Calculated properties

[HSEsol] yttrium cobalt antimonide YCoSb₂ (space group P4/nmm, No. 129), (101) surface, 7.8 Å thin film: computed bandgap = 0.00 eV
[HSE12] In3Al2P4As (space group Imm2), (010) surface, 8.1 Å film: computed bandgap = 1.98 eV
[r2SCAN+rVV10] Ba₃Hf₃AsP₅ (space group Cm, No. 8): computed bandgap = 0.00 eV
[PBEsol] PoO₂ (polonium(IV) oxide) (space group Fm-3m, No. 225): computed bandgap = 1.53 eV
[HISS] scandium iron silicide Sc₂FeSi₂ (space group C2/m, No. 12): computed bandgap = 0.00 eV
[HSEsol] MnCo₃ intermetallic (space group I4/mmm, No. 139), (100) surface, 6.9 Å thin film: computed bandgap = 0.00 eV
[rVV10] palladium bismuth selenide Pd₅BiSe₂ (space group I4/mmm, No. 139): computed bandgap = 0.00 eV
[LDA] Ga3AlSb4 (space group Amm2) (remark: doubtful: the gap is so narrow that the bands may be crossed or inverted): computed bandgap = 0.03 eV
[OFR2] MgTi2Ni3 (space group P4/mmm): computed bandgap = 0.00 eV
[PBEsol] silver tin antimonide AgSnSb (space group F-43m, No. 216): computed bandgap = 0.00 eV
[PBEsol] TaPt2 (space group I4/mmm), (110) surface, 9.5 Å film: computed bandgap = 0.00 eV
[TASK] barium arsenide BaAs₃ (space group P2₁/c, No. 14): computed bandgap = 1.81 eV
[LDA] chromium aluminum fluoride CrAlF₆ (space group R-3, No. 148): computed bandgap = 1.66 eV
[HISS] RuCoCu intermetallic, (10-10) surface slab, ~9 Å thick, outermost Cu replaced by Pd: computed bandgap = 0.00 eV
[HSE06] YAuAgIn intermetallic, (110) surface slab, with a thickness of about 10 Å: computed bandgap = 0.00 eV
[HSE06] lanthanum manganese ruthenium phosphide LaMnRuP₂ (space group I-4m2, No. 119), (100) surface, 4.0 Å thin film: computed bandgap = 0.00 eV
[PBEsol] CeBr3 (space group P63/m), (0001) surface, 12.9 Å film (remark: doubtful: the gap is so narrow that the bands may be crossed or inverted): computed bandgap = 0.04 eV [observed: CeBr3 (P63/m): optical gap 3.6 eV (film, lowest absorption peak)]
[HISS] Pd₆Ga₈Al intermetallic (space group R-3, No. 148): computed bandgap = 0.00 eV
[DD-r2SCANH] BaGaAlSeS3 (space group Aem2): computed bandgap = 4.20 eV
[PBE0] Th2Tl2Au2Se5S (space group Amm2): computed bandgap = 2.75 eV
[LDA] Li₂PbO₃ (lithium metaplumbate) (space group C2/c, No. 15), (010) surface, 4.6 Å thin film: computed bandgap = 0.76 eV
[HSE06] CsCl-type thorium monoantimonide, (110) surface, 16.2 Å thin film: computed bandgap = 0.00 eV
[HSE12s+SOC] SrCa₂Au intermetallic (space group P4mm, No. 99), (110) surface, 8.0 Å thin film: computed bandgap = 0.00 eV
[rVV10] HfSe₃ (hafnium triselenide) (space group P2₁/m, No. 11), nanosheet, 2L: computed bandgap = 0.15 eV [observed: bulk HfSe3 (ZrSe3 type, P21/m): optical gap 1.02 eV (diffuse reflectance spectroscopy)]
[PBEsol] Mg2Ga (space group P63/mmc), (10-10) surface, 10.8 Å film: computed bandgap = 0.00 eV
[WC] hafnium zirconium vanadium antimonide Hf₄Zr₂VSb₂ (space group Amm2, No. 38): computed bandgap = 0.00 eV
[TM] Ca₂Pd₆Sn intermetallic (space group P-3m1, No. 164), (0001) surface, 6.0 Å thin film: computed bandgap = 0.00 eV
[HISS+SOC] Cs₂RbAsF₆ (space group Fm-3m, No. 225), (110) surface, 6.6 Å thin film: computed bandgap = 5.71 eV
[HSEsol] V₃AsN (space group Cmcm, No. 63), (110) surface, 8.8 Å thin film: computed bandgap = 0.00 eV [observed: bulk V3AsN (filled Re3B type, Cmcm): band gap 0 eV (a metal, no gap)]
[HSE06] Ba₂PoMnO₆ (space group Fm-3m, No. 225), (110) surface, 11.6 Å thin film (remark: not the ground state): computed bandgap = 1.62 eV
[optB88-vdW] Ti₂WAl intermetallic (space group P4/mmm, No. 123): computed bandgap = 0.00 eV
[HSE06] Fe₃Ir intermetallic (space group Pmmn, No. 59): computed bandgap = 0.00 eV